Computed values

[r²SCAN+rVV10] CaAl2Ge2As2 (space group R-3m): net spin moment = 0.00 μB per atom
[DD-RSH-CAM] ScAlN2 (space group Pna21): offset of the lowest direct gap above the band gap calculated with DD-RSH-CAM = 0.02 eV
[r2SCAN meta-GGA] monoclinic Cs₃Ca₂Mo₂O₁₂As (space group C2/c, No. 15): net spin moment = 0.00 μB per atom
[r2SCAN meta-GGA] orthorhombic W₂HfN₄ (space group Pbcn, No. 60): ΔHf = -1.15 eV per atom
[HSE06+D3] zinc-blende SnC (space group F-43m): ΔHf = 0.72 eV per atom
[DD-r²SCANH with spin-orbit coupling] tetragonal ordered Mg₀.₅Zn₀.₅S (space group P4̄m2, No. 115): DD-r²SCANH direct–fundamental gap difference Eg,dir − Eg = 0.00 eV
[r²SCAN, with independent particles] orthorhombic ZrHfO (space group Cmmm, No. 65): film k at 365 nm = 2.45, index of refraction of the film at 365 nm = 2.60
[Meep, on r²SCAN+U] orthorhombic RhPt₂CoO₅ (space group Imm2, No. 44), gap: HSE06, wavelength: 365, period: 100, width: 30, height: 150: WGP extinction ratio at 365 nm = 11.8 dB, TM transmittance of the wire-grid polarizer at 365 nm = 68 %
[r²SCAN+U] trigonal MnLiF₃ (space group P3̄c1, No. 165): atomic volume = 10.5 Å^3/atom
[r²SCAN+rVV10] hexagonal Bi₃Au₂(101̄3) slab (space group P6₃/mmc, No. 194) (remark: perhaps lowered by a distortion): γ_surf = 0.67 J m-2
[r²SCAN+rVV10] rhombohedral SnSrN₂ (space group R3̄m, No. 166): theoretical density = 6.80 g/cm^3, E_compound − E_competing phases = 61 meV atom⁻¹, cohesion energy = 4.26 eV per atom
[r²SCAN+rVV10] orthorhombic ordered Ga₀.₅Al₀.₅SiAs(162) slab (space group Pmn2₁, No. 31) (remark: may be polar): γ_surf = 1.19 J m-2
[Boltzmann transport at a constant relaxation time (r²SCAN's bands fitted to HSE06's, with spin-orbit coupling)] monoclinic HfTeS (space group C2/m, No. 12), temperature: 300, bands: hse06, doping: 20: CRTA Seebeck coefficient α at an n-type carrier density of 10²⁰ cm⁻³ and 300 K = -75 μV K⁻¹, transport effective mass of electrons for n = 10²⁰ cm⁻³ at 300 K = 0.56 m_e, n-type Nv*K* at 300 K and a carrier density of 10²⁰ cm⁻³ = 3.9, S (p-type, 10²⁰ cm⁻³, 300 K, constant τ) = 62 μV K⁻¹, inertial (conductivity) effective mass at 300 K with 10²⁰ holes/cm³ = 0.25 m_e, complexity factor Nv*K* at a hole doping level of 10²⁰ cm⁻³ and T = 300 K = 2.8
[Ziman's formula (on r²SCAN's electron-phonon coupling, with PBEsol's spin-orbit correction)] Ni2SnAs (space group Pmmn), spin-orbit: if heavy: r2SCAN phonon-limited temperature coefficient of resistivity α at 300 K with any correction for spin-orbit coupling = 0.355 % per K
[r2SCAN meta-GGA] Lu3AsSeS (space group Imm2), wavelength: 633, thickness: 10: reflectance contrast between polarisations at 633 nm = 7 points, CIELAB a* − b* = 37
[HSE06 hybrid DFT] orthorhombic copper indium sulfide (space group Pmc2₁, No. 26), temperature: 300: κL along c at 300 K (HSE06, phonon BTE) = 9.23 W/m·K; vs expt.: CuInS2 (chalcopyrite, I-42d): thermal conductivity 0.037 W/(cm K)
[HSE06 hybrid DFT] tetragonal copper gallium selenide (space group P4̄m2, No. 115), temperature: 300: BTE-calculated κ_latt in the direction of easiest heat flow at 300 K (DFT-HSE06) = 8.82 W/m·K, Tr(κL)/3 of the isotope-pure crystal at 300 K from the phonon Boltzmann equation with HSE06 = 8.18 W/m·K, fractional four-phonon scattering rate Γ4/Γ_tot of heat-carrying phonons at 300 K from the HSE06 Boltzmann transport equation (BTE) = 13.1 %, MFP below which phonons contribute 50% of κ_lat at 300 K (HSE06, BTE) = 137.7 nm, HSE06 lattice thermal conductivity in the a direction at 300 K from the phonon BTE = 8.82 W/m·K, lattice thermal conductivity along the b axis at 300 K from the Boltzmann transport equation with HSE06 = 8.82 W/m·K
[r²SCAN+rVV10] orthorhombic Pt₃Ge₂Te (space group Pnma, No. 62): computed energy band gap = 0.00 eV
[r2SCAN meta-GGA] cubic ordered Hf₀.₅Zr₀.₅Ru(211) slab (space group Fm3̄m, No. 225): vacuum work function = 3.41 eV
[HSE06 hybrid DFT] orthorhombic lithium metaborate (space group Pnma, No. 62): computed direct gap Eg^dir = 7.11 eV; vs expt.: LiBO2 (P21/c): optical gap 7.56 eV (vacuum-UV transmission cutoff)
[r²SCANh] orthorhombic cadmium diphosphide (space group Pna2₁, No. 33): computed direct gap Eg^dir = 2.42 eV, computed band gap with SOC = 2.11 eV, theoretical density = 4.14 g/cm^3, E_compound − E_competing phases = -47 meV atom⁻¹; vs expt.: density 4.18 g/cm³ (α, single crystal, X-ray); CdP2 (P43212): band gap 2.06 eV (single crystal, 300 K); CdP2 (phase not stated): band gap 1.93 eV (approximate)
[r2SCAN meta-GGA] orthorhombic WTaCN (space group Pmm2, No. 25): atomic volume = 10.6 Å^3/atom
[r2SCAN meta-GGA] tetragonal V₂Cu₅NaS₈(001) slab (space group P4̄2m, No. 111): γ_surf = 0.12 J m-2
[DFT (PBEsol)] hexagonal VBaO₃ (space group P6₃/mmc, No. 194) (remark: the magnetic order is undecided): net spin moment = 0.17 μB per atom